1. PaUTc2 (Fm-3m): DFT-r2SCAN theoretical density 13.91 g/cm³, E_hull (compound itself excluded from the hull) 157 meV/atom, cohesive energy 6.15 eV/atom, density of states at the Fermi energy 1.17 per eV per atom
2. iron(III) fluoride (FeF3) (Cmcm, orthorhombic): r2SCAN+U calculated smallest direct gap 3.72 eV
3. lithium hexafluoroaluminate (Li3AlF6) (Fm-3m, cubic): PBE0 volume 10.2 A^3/atom
4. RbAuF4 (C2/m): DD-r2SCANH with spin-orbit coupling lowest direct band-to-band transition energy minus band gap in DD-r2SCANH 0.10 eV
5. CsFe(SeO4)2 (P-3m1): r2SCAN+U maximum local moment m_max 4.05 μ_B, volume magnetization μ_0M 0.00 T, magnetic energy difference ΔE = E_other − E_FM (lowest-energy other order) -9 meV per magnetic atom
6. AlF3 (Pm-3m): r2SCAN+rVV10 B_0 139 GPa [measured: AlF3 (R-3c): bulk modulus 53.06 GPa (powder, 295 K, diamond-anvil X-ray diffraction)]
7. LiMgBN2 (I-4m2, tetragonal): DFT-HSE06 calculated band gap 3.83 eV
8. HfZrO2S2 (R3m): GW (G₀W₀@r2SCAN) calculated band gap 2.07 eV
9. Ni(OH)F (Pmn21, orthorhombic): r2SCAN+U maximum local moment m_max 1.71 μ_B, volume magnetization μ_0M 0.00 T, magnetic energy difference ΔE = E_other − E_FM (lowest-energy other order) -18 meV per magnetic atom
10. BaSrPI (P21/m): DFT-r2SCAN total magnetic moment per atom 0.00 μ_B/atom
11. CuC4N3 (R-3c, rhombohedral): DFT-r2SCAN ΔE_f 0.57 eV/atom
12. YBiBr6 (C2/m): r2SCAN+D4 total magnetic moment per atom 0.00 μ_B/atom
13. PaCBr (P4/nmm, tetragonal): r2SCAN+rVV10 volume 20.6 A^3/atom
14. Tl4BiO2F3 (P4/nmm, tetragonal): DFT-HSE06 calculated smallest direct gap 2.16 eV
15. potassium chromite (KCrO2) (Cmcm, orthorhombic): r2SCAN+rVV10 ΔE_f -1.85 eV/atom
16. potassium auride (KAu) (Pnma, orthorhombic): DFT-PBE ΔE_f -0.32 eV/atom
17. Mn2P (Pnma): DFT-r2SCAN ΔE_f -0.55 eV/atom
18. cobalt orthosilicate (Co2SiO4) (Fd-3m, cubic): r2SCAN+U shear elastic modulus 90 GPa, Young's modulus of elasticity 236 GPa [measured: Co2SiO4 (olivine, Pnma): shear modulus 62 GPa (single crystal, 298 K, isotropic average)]
19. VMo3O6 (R3, rhombohedral): DFT-r2SCAN volume 10.6 A^3/atom
20. Sr7Mn2O10 (R-3m, rhombohedral): DFT-r2SCAN calculated smallest direct gap 0.98 eV
21. CsCo2O4 (I-4): DFT-HSE06 calculated smallest direct gap 2.92 eV, theoretical density 3.86 g/cm³
22. Rb2TlInF6 (Fm-3m, cubic): DFT-HSE06 ΔE_f -2.58 eV/atom
23. NaCl-type tin(II) telluride: DFT-r2SCAN ΔE_f -0.26 eV/atom [measured: formation enthalpy -61.2 kJ/mol (NaCl structure (B1), 298 K)]
24. Mn2FePd6Cu (I-4m2, tetragonal): DFT-r2SCAN theoretical density 10.07 g/cm³, E_hull (compound itself excluded from the hull) 59 meV/atom, cohesive energy 4.24 eV/atom, density of states at the Fermi energy 0.36 per eV per atom